InGaS3 (space group P61)
functional: HSE06
cell length a: 6.788 Å
lattice parameter c: 18.14 Å
density: 3.865 g/cm³
mean distance to the closest neighbouring atom: 2.312 Å
shortest In nearest-neighbour distance: 2.492 Å
longest In bond length in the first coordination shell: 2.692 Å
observed: a = 6.6, c = 17.9 Å (hexagonal, single crystal, 100 K, single-crystal X-ray diffraction)